Computed values

compound & space group & case & method & remark & calculated energy band gap [eV] & expt. \\
\hline
H9 K3 Mo1 & P6$_{3}$/mmc & - & hybrid DFT (HSE06) & - & 5.35 & - \\
Ba1 N1 Nb1 O2 & Ima2 & - & DD-r2SCANH with spin-orbit coupling & - & 1.12 & Ba1 N1 Nb1 O2 (perovskite, Pm-3m): band gap = 1.7 eV \\
RbMoO3F & Cm & - & hybrid DFT (HSE06) & - & 3.46 & - \\
GaPO4 & C2221 & - & r2SCANh & - & 6.39 & GaPO4 (P3121): band gap = 7.1 eV \\
Ac1 F3 & Pmmn & - & DFT (r2SCAN) & - & 8.15 & - \\
C1 Cd1 N2 & R$\bar{3}$m & - & G0W0 with spin-orbit coupling & - & 4.21 & - \\
Co1 Te6 Y2 & Amm2 & - & r2SCAN+rVV10 & - & 0.00 & - \\
cubic Li$_{3}$Bi & - & - & hybrid DFT (HSE06) & - & 0.81 & band gap = 0.7 eV (thermal gap) \\
Ge9N8Se2S4 & Pma2 & - & DFT (r2SCAN) & - & 2.40 & - \\
Pb(OH)2 & Fdd2 & - & hybrid DFT (HSE06) & - & 4.67 & - \\
Ag1 O8 P2 Tl5 & P1 & - & G0W0 with spin-orbit coupling & - & 3.14 & - \\
Na7Lu3Ti2O12 & P2 & - & hybrid DFT (HSE06) & - & 4.91 & - \\
Ba3 Bi5 Nb1 & P6$_{3}$/mcm & - & r2SCAN+rVV10 & - & 0.00 & - \\
As2 Ni2 Tb1 & P4/nmm & - & DFT (r2SCAN) & 4f levels left out & 0.00 & - \\
Br1 In1 & P2$_{1}$3 & - & HSE06+D3 & - & 2.43 & Br1 In1 (Cmcm): band gap = 2.13 eV (an indirect exciton gap, at 2 K, by wavelength-modulated absorption, on a single crystal) \\
Bi2 I5 La1 Te2 & C2/m & - & HSE06+D3 & - & 1.45 & - \\
ZrPdBi & F-43m & - & DFT-PBEsol & - & 0.00 & - \\
H2 O3 P1 Rb1 & P1 & - & hybrid DFT (HSE06) & - & 7.39 & - \\
Cu1 Ga5 Se8 & P$\bar{4}$2m & - & DD-r2SCANH with spin-orbit coupling & - & 1.58 & - \\
Cs1 F3 O1 Ti1 & P31m & - & r2SCAN+rVV10 & - & 4.26 & - \\
cubic perovskite KMgH$_{3}$ & - & - & hybrid DFT (HSE06) & - & 3.54 & - \\
Sr6TlPb & Pmm2 & no spin & DFT (r2SCAN) & - & 0.00 & - \\
Sc1 Te2 Tl1 & P6$_{3}$/mmc & - & DFT (r2SCAN) & - & 0.27 & - \\
C3 O1 Zr4 & Pm$\bar{3}$m & - & DFT (r2SCAN) & - & 0.00 & - \\